Calculations on hexagonal La2O3 in P-3m1 (+2.4% biaxial strain in the (10-10) plane) with HSE yield a theoretical VBM–CBM gap of 5.21 eV. Experimentally, unstrained La2O3 (P-3m1) has a band gap of 5.7 eV.
With r²SCAN, we obtain for rhombohedral In6AlAs6Sb in #160 a minimum optical phonon frequency ω_min at the Γ point (imaginary modes negative) of 24.88 cm-1, a directionally averaged lattice thermal conductivity κL at 300 K of 13.29 W/m-K, a κL (⊥ c, 300 K) of 14.60 W/m-K, a κph ∥ c at 300 K of 10.68 W/m-K and a Tr(κL)/3 at 300 K with zero isotopic mass variance of 13.32 W/m-K.
Calculations on trigonal SrMg5As4 in #164 with GGA-PBEsol yield a CBM effective mass of 0.37 mₑ.
With DD-PBE0, we obtain for alpha-PtO2 in #164 a theoretical VBM–CBM gap of 2.72 eV. Measurements on PtO2 (P-3m1) find a band gap of 1.8 eV (nanostructure, quoted from Jin et al.).
Calculations on orthorhombic LaGaOS2 in #29 with SevenNet-l3i5 (machine-learned potential) yield an atomic volume of 20.6 A^3/atom.
Calculations on triclinic ordered Ga2Al0.5In0.5NAs2 in #1 with GGA-PBEsol yield an atomic volume of 18.9 A^3/atom.
Calculations on tetragonal ordered Al0.5In0.5O in #107 (+1% uniaxial strain parallel to [110]) with GGA-PBEsol yield an ε(0) of 10.1.
Calculations on rhombohedral CsBiSeTe in #160 with GGA-PBEsol yield a bulk modulus B of 30 GPa.
With r2SCAN+D3(BJ), we obtain for ZrMo2C2 in Immm a formation energy per atom of -0.44 eV atom⁻¹.
With MACE-MPA-0 (machine-learned potential), we obtain for rhombohedral YScO3 in #161 an atomic volume of 13.2 A^3/atom.
Calculations on tetragonal ordered Mg0.25Cd0.5Hg0.25S in #121 ((001) plane strained biaxially by +0.5%) with HSE yield a theoretical VBM–CBM gap of 2.15 eV.
Calculations on trigonal Y2HfN3 in #164 with HSE yield an average DOS within approximately ±0.2 eV of the Fermi level of 0.159 states/eV per atom, a GH of 153.7 GPa, an E_Hill of 369.6 GPa, an elastic tensor component C11 of 405.5 GPa, an elastic tensor component C12 of 104.2 GPa and an elastic tensor component C13 of 108.8 GPa.
Calculations on NaSnCl3 in Cmc21 with LDA yield a CBM effective mass of 0.67 mₑ.
With PBEsol+DMFT, we obtain for rhombohedral Ti2Cu3Ga in #166 a theoretical VBM–CBM gap of 0.00 eV.
With PBEsol+DMFT, we obtain for MnRh2Al3 in P4/mmm a maximum dynamically screened moment of a d shell in the paramagnetic state of 2.410 μB and a maximum instantaneous local moment of a d shell of 2.868 μB.
With PET-MAD-S 1.6 (machine-learned potential), we obtain for hexagonal Zr4RuAlN2 in #187 an elastic tensor component C44 of 78.41 GPa, a polycrystalline Poisson's ratio ν (Hill average) of 0.259, a polycrystalline longitudinal sound velocity of 6.399 km s⁻¹, a speed of sound (shear waves, polycrystal) of 3.651 km s⁻¹ and an elastic Debye temperature θD of 481.5 K.